Relaxed structures from a DFT study of Zn on Nb's site in Nb2O5 (C2/c)

They can include metastable forms and reference structures, such as a clean host or a free molecule. Learned potentials proposed many of the starting structures, and made any amorphous part.

A periodic cell (Nb47O120Zn, charge -1), relaxed in r2SCAN:
168
Lattice="-12.7944 0 -0.0595 -3.5454 7.3394 -10.813 -3.5454 -7.3394 -10.813" pbc="T T T"
O -7.517 0.397 -20.272
O -10.26 -0.384 -19.615
O -12.785 0.296 -19.154
O -15.603 -0.294 -18.769
O -11.743 -2.09 -18.249
O -18.145 0.346 -18.21
Nb -9.942 -1.168 -17.59
Nb -6.363 -1.193 -17.601
O -8.154 -0.467 -17.572
Nb -16.344 1.27 -17.627
Nb -12.767 1.309 -17.63
O -14.557 2.003 -17.603
O -17.362 -2.103 -16.974
O -10.977 0.371 -16.955
O -17.371 2.814 -16.965
O -13.511 -0.268 -16.513
O -7.083 -2.745 -16.424
O -7.09 2.163 -16.439
O -9.94 -2.167 -16.058
O -16.333 0.269 -16.079
O -9.939 2.736 -16.071
O -12.461 -2.789 -15.577
O -12.474 2.117 -15.567
O -6.071 -0.381 -15.523
Nb -13.48 -1.226 -14.981
O -8.868 -4.434 -14.881
Nb -10.652 -3.709 -14.903
Nb -7.069 -3.72 -14.892
O -15.255 -1.995 -14.909
Nb -17.046 -1.26 -14.934
O -8.885 0.473 -14.906
Nb -10.676 1.219 -14.916
Nb -7.092 1.173 -14.908
O -15.274 2.908 -14.911
Nb -17.064 3.622 -14.927
Nb -13.511 3.69 -14.878
O -11.682 -0.353 -14.266
O -5.261 -2.827 -14.215
O -5.279 2.065 -14.226
O -11.666 4.536 -14.239
O -14.197 0.289 -13.781
O -7.788 -2.166 -13.741
O -7.795 2.716 -13.726
O -14.182 5.178 -13.7
O -14.214 -4.696 -13.643
O -17.047 -5.199 -13.393
O -10.651 -2.703 -13.375
O -17.039 -0.305 -13.381
O -10.645 2.164 -13.362
O -17.085 4.584 -13.382
O -13.172 -2.036 -12.947
O -13.162 2.793 -12.865
O -6.776 -4.538 -12.838
O -6.763 0.357 -12.849
O -6.795 5.256 -12.842
Nb -14.062 -3.51 -12.255
Nb -11.407 -6.146 -12.216
Nb -7.826 -6.063 -12.184
O -9.64 -5.376 -12.201
Nb -4.959 -3.653 -12.179
Nb -7.757 -1.198 -12.197
Nb -11.296 -1.14 -12.215
O -9.537 -0.421 -12.181
Nb -14.179 1.253 -12.232
Nb -4.97 1.263 -12.178
O -15.97 1.966 -12.226
Nb -11.372 3.714 -12.193
Nb -7.8 3.698 -12.19
O -9.578 4.426 -12.193
Nb -5.009 6.138 -12.169
O -15.925 -3.043 -12.139
Nb -14.219 6.225 -12.141
O -12.376 0.365 -11.571
O -12.493 -4.597 -11.526
O -5.967 -2.092 -11.533
O -5.99 2.801 -11.524
O -12.366 5.234 -11.541
O -8.517 -2.715 -11.054
O -14.879 -0.326 -11.072
O -14.93 4.551 -11.112
O -8.515 2.164 -11.024
O -8.532 7.056 -11.032
O -14.129 -6.711 -10.788
O -11.419 -7.124 -10.666
O -11.417 -2.183 -10.738
O -11.356 2.715 -10.66
O -4.961 -4.633 -10.647
O -4.963 0.279 -10.644
O -4.959 5.154 -10.635
O -7.535 -5.242 -10.185
O -13.945 -2.915 -10.199
O -7.474 -0.363 -10.152
O -13.883 2.061 -10.181
O -7.472 4.531 -10.152
O -13.941 6.687 -10.101
Nb -14.911 3.62 -9.554
Nb -5.609 -6.199 -9.494
O -10.307 -4.435 -9.53
Nb -12.114 -3.767 -9.478
Nb -8.517 -3.724 -9.523
O -3.896 -1.979 -9.481
Nb -14.902 -1.287 -9.52
Nb -5.687 -1.26 -9.474
O -10.293 0.439 -9.512
Nb -12.079 1.176 -9.509
Nb -8.509 1.171 -9.493
O -3.899 2.882 -9.468
Nb -5.678 3.625 -9.467
O -10.224 5.29 -9.467
Nb -11.983 6.011 -9.454
Nb -8.454 6.097 -9.484
Zn -15.041 -6.086 -9.176
O -13.102 -0.375 -8.881
O -13.095 4.507 -8.872
O -13.052 -5.228 -8.755
O -6.708 -2.8 -8.848
O -6.707 2.082 -8.829
O -2.896 -4.466 -8.351
O -9.239 -2.157 -8.362
O -2.833 0.271 -8.329
O -9.23 2.71 -8.331
O -2.825 5.145 -8.317
O -12.067 -2.693 -7.995
O -12.074 2.148 -7.967
O -5.68 -5.157 -7.942
O -5.668 -0.276 -7.941
O -5.675 4.607 -7.933
O -8.219 -4.502 -7.477
O -14.583 -2.062 -7.487
O -8.189 0.361 -7.462
O -14.592 2.791 -7.482
Nb -6.361 -3.648 -6.818
Nb -2.825 -3.617 -6.783
Nb -12.774 -1.188 -6.812
Nb -9.209 -1.2 -6.816
O -10.995 -0.448 -6.808
Nb -6.398 1.269 -6.781
Nb -2.824 1.251 -6.787
O -4.607 1.989 -6.781
Nb -12.805 3.691 -6.805
Nb -9.23 3.711 -6.805
O -11.022 4.437 -6.822
O -4.614 -2.861 -6.75
O -13.816 0.358 -6.17
O -7.419 -2.092 -6.146
O -7.418 2.811 -6.126
O -9.953 -2.706 -5.63
O -3.546 -0.279 -5.62
O -9.939 2.207 -5.615
O -12.785 -2.167 -5.273
O -6.374 0.281 -5.251
O -12.785 2.719 -5.266
O -8.892 -0.343 -4.794
O -2.518 -2.796 -4.698
O -2.513 2.071 -4.731
O -5.33 -2.002 -4.084
Nb -7.109 -1.277 -4.107
Nb -3.549 -1.263 -4.081
O -11.725 0.445 -4.139
Nb -13.515 1.159 -4.121
Nb -9.94 1.16 -4.107
O -1.75 -0.37 -3.41
O -8.142 2.109 -3.424
O -4.259 0.28 -2.904
O -7.054 -0.287 -2.565
O -9.529 0.267 -2.222
O -12.482 -0.503 -1.509
O -2.479 0.354 -0.7

A periodic cell (Nb47O120Zn, charge +1), relaxed in r2SCAN with forces of up to 0.17 eV/Å left:
168
Lattice="-12.7944 0 -0.0595 -3.5454 7.3394 -10.813 -3.5454 -7.3394 -10.813" pbc="T T T"
O -17.354 -0.4 -20.997
O -7.343 0.466 -20.671
Zn -18.272 1.043 -19.981
O -10.219 -0.372 -19.659
O -12.747 0.299 -19.17
O -15.594 -0.288 -18.698
O -11.754 -2.08 -18.279
O -18.102 0.325 -18.118
O -8.147 -0.445 -17.664
Nb -9.933 -1.182 -17.615
Nb -6.365 -1.198 -17.552
Nb -12.739 1.284 -17.634
O -14.517 2.015 -17.57
Nb -16.296 1.272 -17.549
O -17.35 -2.107 -16.928
O -10.962 0.367 -16.946
O -17.341 2.824 -16.935
O -13.496 -0.276 -16.517
O -7.096 -2.723 -16.395
O -7.057 2.144 -16.424
O -9.931 -2.16 -16.079
O -9.924 2.722 -16.068
O -16.297 0.287 -16.006
O -12.455 -2.784 -15.581
O -12.455 2.093 -15.564
O -6.053 -0.376 -15.487
Nb -13.477 -1.224 -14.975
O -8.875 -4.428 -14.887
Nb -10.662 -3.707 -14.903
Nb -7.079 -3.729 -14.873
O -15.246 -1.998 -14.885
Nb -17.037 -1.271 -14.902
O -8.855 0.453 -14.903
Nb -10.637 1.179 -14.929
Nb -7.064 1.178 -14.88
O -15.284 2.93 -14.901
Nb -13.483 3.624 -14.9
Nb -17.061 3.663 -14.901
O -11.669 -0.356 -14.263
O -5.27 -2.822 -14.196
O -5.271 2.121 -14.181
O -11.685 4.527 -14.24
O -14.189 0.304 -13.789
O -7.794 -2.165 -13.717
O -7.814 2.708 -13.715
O -14.189 5.176 -13.704
O -14.23 -4.659 -13.648
O -17.072 -5.181 -13.409
O -10.653 -2.694 -13.381
O -10.632 2.148 -13.364
O -16.947 4.723 -13.378
O -17.041 -0.305 -13.348
O -13.173 -2.03 -12.94
O -13.168 2.799 -12.865
O -6.786 -4.54 -12.829
O -6.755 0.366 -12.825
O -6.825 5.226 -12.829
Nb -11.363 -6.104 -12.187
Nb -7.823 -6.095 -12.214
O -9.602 -5.328 -12.196
Nb -4.965 -3.643 -12.173
Nb -14.072 -3.497 -12.239
Nb -7.742 -1.195 -12.183
Nb -11.292 -1.144 -12.205
Nb -14.184 1.239 -12.223
O -15.966 1.98 -12.208
Nb -11.347 3.647 -12.212
O -9.586 4.433 -12.195
Nb -5.172 6.051 -12.194
O -15.933 -3.038 -12.116
O -9.533 -0.434 -12.146
Nb -4.953 1.253 -12.146
Nb -7.848 3.613 -12.138
Nb -14.06 6.106 -12.132
O -12.379 0.363 -11.565
O -12.372 5.232 -11.562
O -12.555 -4.631 -11.485
O -5.966 -2.072 -11.515
O -5.995 2.798 -11.507
O -16.098 -6.491 -11.24
O -14.886 -0.331 -11.08
O -14.968 4.615 -11.054
O -8.492 -2.731 -11.022
O -8.542 2.124 -11.01
O -8.505 7.062 -11.038
O -11.415 -2.211 -10.741
O -11.348 2.709 -10.656
O -11.313 -7.051 -10.648
O -4.998 -4.588 -10.619
O -4.958 0.287 -10.599
O -5.016 5.17 -10.622
O -13.942 -2.905 -10.18
O -13.886 2.081 -10.174
O -7.475 -5.273 -10.125
O -7.481 -0.373 -10.111
O -7.509 4.505 -10.135
Nb -5.757 -6.126 -9.494
O -10.29 -4.429 -9.512
Nb -12.116 -3.764 -9.471
Nb -8.528 -3.69 -9.475
O -3.9 -1.996 -9.459
Nb -14.917 -1.286 -9.518
O -10.314 0.423 -9.494
Nb -8.539 1.131 -9.45
Nb -12.107 1.175 -9.497
O -3.909 2.907 -9.459
Nb -14.921 3.63 -9.516
Nb -5.713 3.598 -9.454
O -10.318 5.368 -9.53
Nb -8.562 6.052 -9.502
Nb -5.683 -1.261 -9.447
Nb -12.158 6.13 -9.449
O -13.113 -0.381 -8.874
O -13.009 -5.27 -8.754
O -6.691 -2.815 -8.812
O -6.721 2.062 -8.809
O -13.1 4.513 -8.838
O -2.815 -4.649 -8.368
O -9.225 -2.167 -8.321
O -2.832 0.278 -8.334
O -9.24 2.701 -8.318
O -2.806 5.18 -8.298
O -12.069 -2.708 -7.983
O -12.085 2.142 -7.959
O -5.65 -5.208 -7.937
O -5.681 -0.293 -7.905
O -5.688 4.59 -7.926
O -8.169 -4.52 -7.46
O -14.591 -2.104 -7.506
O -14.606 2.805 -7.48
O -8.21 0.356 -7.435
Nb -2.789 -3.715 -6.85
Nb -6.369 -3.601 -6.777
O -4.583 -2.94 -6.786
Nb -12.809 -1.193 -6.819
Nb -9.246 -1.183 -6.771
O -11.019 -0.452 -6.805
Nb -6.401 1.264 -6.761
Nb -2.833 1.263 -6.793
O -4.621 1.992 -6.782
Nb -12.796 3.706 -6.803
Nb -9.225 3.714 -6.797
O -11.011 4.431 -6.797
O -13.842 0.35 -6.174
O -7.415 -2.08 -6.114
O -7.429 2.81 -6.121
O -3.58 -0.298 -5.669
O -9.949 -2.716 -5.617
O -9.957 2.195 -5.593
O -12.792 -2.159 -5.276
O -12.795 2.697 -5.282
O -6.401 0.292 -5.22
O -2.515 -2.798 -4.683
O -8.928 -0.348 -4.745
O -2.537 2.071 -4.742
O -5.351 -1.996 -4.091
Nb -7.126 -1.267 -4.079
Nb -3.561 -1.267 -4.135
O -11.741 0.441 -4.081
Nb -13.527 1.162 -4.126
Nb -9.96 1.19 -4.07
O -1.779 -0.366 -3.425
O -8.153 2.115 -3.411
O -4.284 0.27 -2.937
O -7.129 -0.279 -2.53
O -9.639 0.354 -2.046
O -12.472 -0.321 -1.242
O -2.454 0.359 -0.745

A periodic cell (Nb47O120Zn, charge +3), relaxed in r2SCAN with forces of up to 0.14 eV/Å left:
168
Lattice="-12.7944 0 -0.0595 -3.5454 7.3394 -10.813 -3.5454 -7.3394 -10.813" pbc="T T T"
O -7.456 0.438 -20.337
Zn -18.384 0.826 -20.067
O -10.254 -0.45 -19.599
O -12.751 0.304 -19.173
O -15.675 -0.245 -18.791
O -11.789 -2.083 -18.277
O -18.185 0.369 -18.152
Nb -16.356 1.353 -17.714
O -14.568 2.033 -17.678
Nb -9.97 -1.203 -17.565
Nb -6.409 -1.195 -17.566
O -8.195 -0.466 -17.599
Nb -12.769 1.282 -17.638
O -17.365 -2.067 -16.951
O -10.987 0.36 -16.953
O -17.387 2.862 -16.968
O -13.533 -0.244 -16.526
O -7.072 2.154 -16.512
O -7.112 -2.732 -16.398
O -16.302 0.394 -16.091
O -9.921 2.74 -16.08
O -9.943 -2.163 -16.017
O -12.477 -2.773 -15.578
O -12.442 2.097 -15.589
O -6.082 -0.358 -15.515
Nb -13.487 -1.192 -14.976
Nb -16.981 -1.073 -15.035
O -8.924 -4.453 -14.901
Nb -10.718 -3.683 -14.888
Nb -7.175 -3.744 -14.889
O -15.259 -1.956 -14.923
O -8.857 0.487 -14.911
Nb -10.659 1.206 -14.906
Nb -7.087 1.217 -14.918
O -15.213 2.887 -14.877
Nb -16.945 3.623 -14.874
Nb -13.423 3.677 -14.911
O -11.67 -0.354 -14.25
O -11.641 4.539 -14.256
O -5.211 -2.776 -14.246
O -5.264 2.122 -14.246
O -14.185 0.32 -13.789
O -7.775 2.761 -13.761
O -14.174 5.166 -13.752
O -14.241 -4.646 -13.665
O -7.754 -2.183 -13.705
O -17.045 -0.27 -13.396
O -10.628 2.173 -13.366
O -17.027 4.642 -13.364
O -17.039 -5.205 -13.309
O -10.676 -2.708 -13.347
O -13.183 -2.016 -12.949
O -6.762 0.38 -12.863
O -13.133 2.814 -12.862
O -6.735 -4.494 -12.801
O -6.778 5.317 -12.816
Nb -4.969 -3.451 -12.499
Nb -14.067 -3.491 -12.264
Nb -11.388 -6.125 -12.207
O -9.606 -5.287 -12.157
Nb -7.763 -1.152 -12.189
Nb -11.316 -1.127 -12.199
O -9.542 -0.426 -12.182
Nb -14.172 1.296 -12.241
Nb -4.966 1.289 -12.171
O -15.971 1.996 -12.235
Nb -11.338 3.717 -12.18
Nb -7.775 3.727 -12.207
O -9.554 4.453 -12.196
Nb -14.205 6.158 -12.191
O -15.966 -3.02 -12.137
Nb -4.955 6.184 -12.149
Nb -7.839 -5.975 -12.049
O -12.384 0.37 -11.563
O -12.363 5.241 -11.572
O -5.945 -6.89 -11.482
O -12.575 -4.612 -11.502
O -5.942 -2.102 -11.512
O -5.987 2.834 -11.531
O -14.891 -0.287 -11.098
O -8.508 2.174 -11.051
O -14.922 4.583 -11.071
O -8.505 -2.7 -11.037
O -8.466 7.11 -10.996
O -11.324 -7.033 -10.656
O -11.461 -2.202 -10.726
O -4.97 0.312 -10.637
O -11.341 2.729 -10.641
O -4.98 5.204 -10.612
O -4.671 -4.53 -10.413
O -13.818 6.915 -10.268
O -7.392 -5.18 -10.158
O -13.983 -2.867 -10.196
O -7.477 -0.349 -10.164
O -13.885 2.074 -10.168
O -7.504 4.528 -10.144
O -3.521 -4.092 -9.807
O -10.334 5.355 -9.553
O -10.321 -4.406 -9.527
Nb -12.141 -3.742 -9.498
Nb -8.532 -3.671 -9.5
O -3.896 -1.875 -9.457
Nb -14.874 -1.199 -9.532
Nb -5.711 -1.206 -9.451
O -10.3 0.449 -9.51
Nb -12.075 1.218 -9.494
Nb -8.524 1.207 -9.509
O -3.916 2.906 -9.463
Nb -14.925 3.62 -9.525
Nb -5.7 3.638 -9.461
Nb -8.579 6.024 -9.49
Nb -12.174 6.085 -9.508
Nb -5.681 -6.344 -9.444
O -13.237 -5.216 -8.823
O -6.686 -2.786 -8.845
O -13.104 -0.37 -8.843
O -6.717 2.085 -8.824
O -13.113 4.511 -8.832
O -3.256 -4.693 -8.7
O -9.214 -2.146 -8.354
O -2.824 0.305 -8.303
O -9.251 2.723 -8.343
O -2.822 5.184 -8.308
O -5.704 -5.2 -7.967
O -12.105 -2.711 -7.997
O -5.68 -0.254 -7.908
O -12.081 2.152 -7.937
O -5.703 4.578 -7.902
O -8.19 -4.506 -7.476
O -14.632 -2.128 -7.506
O -8.199 0.373 -7.451
O -14.607 2.813 -7.454
O -4.561 -2.947 -6.886
Nb -6.398 -3.663 -6.825
Nb -12.767 -1.161 -6.811
Nb -9.187 -1.171 -6.802
O -10.999 -0.465 -6.777
Nb -6.404 1.307 -6.769
Nb -2.823 1.27 -6.754
Nb -12.819 3.72 -6.788
Nb -9.258 3.702 -6.801
O -11.034 4.442 -6.808
O -4.608 1.997 -6.747
Nb -2.8 -3.408 -6.389
O -7.395 -2.082 -6.145
O -13.823 0.349 -6.14
O -7.446 2.828 -6.125
O -9.927 -2.722 -5.655
O -3.549 -0.273 -5.586
O -9.966 2.19 -5.605
O -12.825 -2.186 -5.287
O -6.397 0.3 -5.242
O -12.806 2.736 -5.24
O -8.911 -0.35 -4.755
O -2.575 -2.741 -4.654
O -2.527 2.096 -4.682
O -5.312 -1.964 -4.062
Nb -7.1 -1.247 -4.102
O -11.734 0.449 -4.101
Nb -13.496 1.205 -4.088
Nb -9.948 1.176 -4.086
Nb -3.622 -1.041 -3.931
O -1.734 -0.337 -3.373
O -8.173 2.116 -3.416
O -4.292 0.415 -2.871
O -7.087 -0.255 -2.549
O -9.619 0.356 -2.066
O -12.426 -0.422 -1.413

A periodic cell (Nb47O120Zn, charge -2, atomic moments summing to 0.8 μB), relaxed in r2SCAN:
168
Lattice="-12.7944 0 -0.0595 -3.5454 7.3394 -10.813 -3.5454 -7.3394 -10.813" pbc="T T T"
O -7.485 0.407 -20.268
O -10.269 -0.374 -19.618
O -12.797 0.293 -19.132
O -15.628 -0.281 -18.757
O -11.766 -2.08 -18.267
O -18.147 0.358 -18.222
Nb -6.372 -1.153 -17.598
Nb -9.955 -1.146 -17.617
O -8.171 -0.444 -17.576
Nb -16.364 1.277 -17.627
Nb -12.783 1.293 -17.604
O -14.568 1.998 -17.586
O -17.37 -2.081 -16.965
O -17.37 2.827 -16.952
O -10.979 0.38 -16.941
O -7.091 -2.719 -16.423
O -13.498 -0.27 -16.445
O -7.093 2.17 -16.417
O -9.961 -2.162 -16.084
O -16.349 0.288 -16.074
O -9.943 2.732 -16.057
O -12.472 -2.807 -15.578
O -12.473 2.108 -15.552
O -6.079 -0.363 -15.52
O -8.868 -4.428 -14.902
Nb -10.651 -3.695 -14.913
Nb -7.078 -3.697 -14.894
O -15.272 -1.981 -14.905
Nb -13.479 -1.259 -14.917
Nb -17.056 -1.248 -14.927
O -8.882 0.473 -14.892
Nb -10.675 1.208 -14.896
Nb -7.096 1.188 -14.885
O -15.282 2.914 -14.901
Nb -17.071 3.638 -14.914
Nb -13.508 3.668 -14.877
O -11.686 -0.35 -14.258
O -5.278 -2.807 -14.214
O -5.282 2.084 -14.208
O -11.659 4.519 -14.244
O -14.192 -4.564 -13.834
O -7.803 -2.162 -13.727
O -14.207 0.283 -13.746
O -7.799 2.735 -13.715
O -14.166 5.167 -13.692
O -17.045 -5.173 -13.39
O -10.647 -2.715 -13.376
O -17.051 -0.285 -13.377
O -17.058 4.619 -13.373
O -10.647 2.166 -13.347
O -13.162 -2.071 -12.877
O -13.166 2.8 -12.854
O -6.777 -4.528 -12.837
O -6.778 0.366 -12.834
O -6.783 5.27 -12.825
Nb -14.197 -3.637 -12.258
Nb -11.364 -6.1 -12.223
Nb -7.814 -6.066 -12.166
O -9.6 -5.325 -12.222
Nb -5 -3.64 -12.161
O -15.983 -2.946 -12.191
Nb -11.379 -1.183 -12.194
Nb -7.813 -1.179 -12.187
O -9.584 -0.442 -12.203
Nb -14.196 1.264 -12.21
Nb -4.979 1.266 -12.164
O -15.985 1.99 -12.217
Nb -11.371 3.718 -12.181
Nb -7.798 3.722 -12.178
O -9.579 4.442 -12.19
Nb -14.206 6.224 -12.151
Nb -4.979 6.165 -12.159
O -12.376 5.243 -11.571
O -12.468 -4.579 -11.539
O -5.989 -2.08 -11.516
O -12.395 0.366 -11.539
O -5.996 2.813 -11.516
O -14.813 -5.226 -11.15
O -14.933 4.603 -11.064
O -8.517 -2.707 -11.03
O -14.914 -0.278 -11.049
O -8.52 2.167 -11.026
O -8.528 7.075 -11.028
O -11.33 -7.045 -10.679
O -11.361 -2.184 -10.692
O -4.96 -4.622 -10.634
O -4.969 0.284 -10.63
O -11.36 2.729 -10.645
O -4.97 5.171 -10.632
O -7.524 -5.238 -10.17
O -13.882 -2.796 -10.177
O -13.888 2.088 -10.166
O -13.83 6.915 -10.236
O -7.487 -0.357 -10.145
O -7.499 4.539 -10.141
Nb -5.588 -6.216 -9.477
O -10.315 -4.426 -9.522
Nb -12.134 -3.746 -9.478
Nb -8.525 -3.737 -9.508
O -3.903 -1.986 -9.468
Nb -14.905 -1.277 -9.515
Nb -5.691 -1.27 -9.469
O -10.3 0.453 -9.496
Nb -12.087 1.188 -9.495
Nb -8.517 1.18 -9.492
O -3.912 2.909 -9.465
Nb -14.919 3.638 -9.525
Nb -5.698 3.639 -9.467
O -10.32 5.388 -9.53
Nb -12.169 6.125 -9.507
Nb -8.554 6.085 -9.486
Zn -14.893 -6.191 -9.402
O -13.108 -0.352 -8.852
O -13.045 -5.245 -8.789
O -6.715 -2.802 -8.831
O -6.713 2.086 -8.825
O -13.109 4.522 -8.843
O -2.858 -4.565 -8.33
O -9.242 -2.16 -8.338
O -2.837 0.285 -8.304
O -9.236 2.736 -8.349
O -2.829 5.178 -8.311
O -12.074 -2.712 -7.966
O -12.079 2.165 -7.955
O -5.683 -5.163 -7.929
O -5.68 -0.276 -7.939
O -5.68 4.613 -7.932
O -8.232 -4.515 -7.461
O -14.592 -2.07 -7.485
O -8.203 0.365 -7.452
O -14.605 2.809 -7.47
Nb -6.363 -3.662 -6.813
Nb -2.82 -3.658 -6.815
O -4.616 -2.887 -6.763
Nb -12.793 -1.19 -6.805
Nb -9.214 -1.198 -6.801
O -11.008 -0.461 -6.796
Nb -6.402 1.267 -6.78
Nb -2.826 1.262 -6.768
O -4.615 1.991 -6.775
Nb -12.806 3.724 -6.812
Nb -9.233 3.715 -6.808
O -11.016 4.442 -6.801
O -13.819 0.364 -6.154
O -7.424 -2.093 -6.13
O -7.424 2.814 -6.142
O -9.939 2.152 -5.672
O -9.959 -2.71 -5.616
O -3.546 -0.273 -5.603
O -12.791 -2.159 -5.259
O -12.796 2.731 -5.277
O -6.388 0.28 -5.248
O -8.911 -0.356 -4.752
O -2.517 -2.789 -4.678
O -2.517 2.088 -4.72
O -5.326 -1.988 -4.068
Nb -7.117 -1.288 -4.107
Nb -3.539 -1.26 -4.067
O -11.723 0.463 -4.111
Nb -13.51 1.185 -4.114
Nb -9.937 1.191 -4.118
O -8.134 2.098 -3.454
O -1.738 -0.352 -3.391
O -4.256 0.285 -2.892
O -7.118 -0.282 -2.566
O -9.636 0.382 -2.086
O -12.45 -0.442 -1.435
O -2.456 0.369 -0.694

A periodic cell (Nb47O120Zn, atomic moments summing to 0.8 μB), relaxed in r2SCAN with forces of up to 0.19 eV/Å left:
168
Lattice="-12.7944 0 -0.0595 -3.5454 7.3394 -10.813 -3.5454 -7.3394 -10.813" pbc="T T T"
O -7.478 0.59 -20.56
Zn -18.091 1.107 -20.039
O -10.241 -0.374 -19.643
O -12.751 0.297 -19.156
O -15.611 -0.287 -18.741
O -11.754 -2.074 -18.268
O -18.096 0.34 -18.171
Nb -9.932 -1.177 -17.596
Nb -6.356 -1.172 -17.574
O -8.148 -0.443 -17.644
Nb -16.278 1.258 -17.557
Nb -12.729 1.298 -17.626
O -14.509 2.017 -17.566
O -10.959 0.374 -16.951
O -17.34 2.802 -16.955
O -17.353 -2.096 -16.94
O -13.498 -0.266 -16.504
O -7.09 -2.715 -16.407
O -7.074 2.147 -16.437
O -9.933 -2.151 -16.058
O -9.925 2.747 -16.056
O -16.29 0.277 -16.014
O -12.457 -2.774 -15.566
O -12.448 2.098 -15.565
O -6.053 -0.369 -15.503
Nb -13.485 -1.214 -14.964
O -8.881 -4.417 -14.882
Nb -10.667 -3.7 -14.888
Nb -7.087 -3.706 -14.879
O -15.254 -1.993 -14.876
Nb -17.048 -1.268 -14.9
O -8.864 0.461 -14.904
Nb -10.647 1.21 -14.907
Nb -7.078 1.187 -14.89
O -15.268 2.912 -14.911
Nb -17.062 3.632 -14.917
Nb -13.488 3.647 -14.896
O -11.675 -0.346 -14.253
O -5.276 -2.82 -14.19
O -5.269 2.074 -14.208
O -11.655 4.525 -14.245
O -14.192 0.304 -13.771
O -7.796 -2.147 -13.722
O -7.795 2.725 -13.724
O -14.153 5.148 -13.71
O -14.233 -4.646 -13.642
O -17.076 -5.192 -13.36
O -10.654 -2.689 -13.365
O -17.044 -0.302 -13.351
O -10.629 2.16 -13.356
O -17.077 4.601 -13.375
O -13.177 -2.022 -12.924
O -13.152 2.793 -12.865
O -6.807 -4.531 -12.828
O -6.762 0.383 -12.831
O -6.796 5.263 -12.844
Nb -11.387 -6.108 -12.177
Nb -7.845 -6.093 -12.23
O -9.629 -5.329 -12.206
Nb -4.994 -3.636 -12.159
Nb -14.083 -3.489 -12.228
Nb -7.752 -1.166 -12.19
Nb -11.298 -1.119 -12.215
O -9.541 -0.403 -12.167
Nb -14.178 1.262 -12.216
Nb -4.958 1.278 -12.162
O -15.965 1.988 -12.214
Nb -11.359 3.706 -12.182
Nb -7.8 3.707 -12.186
O -9.573 4.439 -12.195
Nb -14.202 6.162 -12.161
Nb -5.016 6.158 -12.176
O -15.949 -3.057 -12.082
O -12.378 0.372 -11.556
O -12.364 5.225 -11.557
O -12.57 -4.624 -11.471
O -5.977 -2.045 -11.525
O -5.987 2.82 -11.514
O -14.886 -0.312 -11.065
O -14.921 4.58 -11.055
O -8.514 -2.693 -11.028
O -8.518 2.172 -11.015
O -8.529 7.067 -11.034
O -15.954 -6.049 -10.658
O -11.403 -2.182 -10.739
O -11.317 -7.053 -10.639
O -5.122 -4.535 -10.59
O -4.961 0.304 -10.618
O -11.351 2.714 -10.648
O -4.979 5.202 -10.622
O -13.934 -2.881 -10.168
O -13.883 2.074 -10.165
O -13.806 6.889 -10.22
O -7.576 -5.248 -10.125
O -7.482 -0.346 -10.127
O -7.498 4.534 -10.143
Nb -5.903 -6.08 -9.477
O -10.294 -4.4 -9.514
Nb -12.097 -3.7 -9.471
Nb -8.553 -3.621 -9.462
O -3.902 -1.972 -9.454
Nb -14.913 -1.263 -9.503
Nb -5.684 -1.236 -9.459
O -10.296 0.449 -9.49
Nb -12.082 1.188 -9.487
Nb -8.516 1.19 -9.479
O -3.91 2.91 -9.452
Nb -14.912 3.621 -9.508
Nb -5.695 3.639 -9.471
O -10.317 5.343 -9.531
Nb -12.157 6.092 -9.484
Nb -8.572 6.055 -9.502
O -13.106 -0.365 -8.862
O -6.707 -2.783 -8.814
O -6.715 2.097 -8.809
O -13.098 4.499 -8.826
O -12.941 -5.23 -8.743
O -2.788 -4.632 -8.353
O -9.248 -2.12 -8.319
O -2.834 0.287 -8.311
O -9.242 2.727 -8.314
O -2.805 5.19 -8.308
O -12.041 -2.674 -7.967
O -5.7 -5.18 -7.915
O -5.681 -0.264 -7.918
O -12.075 2.15 -7.941
O -5.682 4.613 -7.929
O -8.191 -4.489 -7.454
O -14.578 -2.094 -7.494
O -14.604 2.805 -7.459
O -8.208 0.381 -7.425
Nb -2.787 -3.706 -6.841
Nb -6.371 -3.58 -6.765
O -4.587 -2.923 -6.789
Nb -12.811 -1.177 -6.795
Nb -9.245 -1.143 -6.757
O -11.02 -0.425 -6.78
Nb -6.405 1.282 -6.758
Nb -2.837 1.264 -6.764
O -4.618 2.003 -6.758
Nb -12.798 3.708 -6.789
Nb -9.229 3.726 -6.787
O -11.014 4.445 -6.785
O -13.831 0.366 -6.152
O -7.42 -2.055 -6.113
O -7.429 2.826 -6.111
O -9.941 -2.7 -5.619
O -3.554 -0.29 -5.628
O -9.952 2.206 -5.587
O -12.791 -2.157 -5.26
O -6.403 0.301 -5.223
O -12.798 2.723 -5.25
O -2.515 -2.813 -4.707
O -8.927 -0.337 -4.733
O -2.531 2.085 -4.716
O -5.341 -1.991 -4.085
Nb -7.118 -1.263 -4.07
Nb -3.539 -1.291 -4.102
O -11.736 0.463 -4.102
Nb -13.523 1.183 -4.098
Nb -9.958 1.201 -4.063
O -1.765 -0.362 -3.415
O -8.158 2.123 -3.404
O -4.303 0.28 -2.947
O -7.128 -0.275 -2.524
O -9.64 0.358 -2.045
O -12.452 -0.512 -1.485
O -2.489 0.38 -0.74
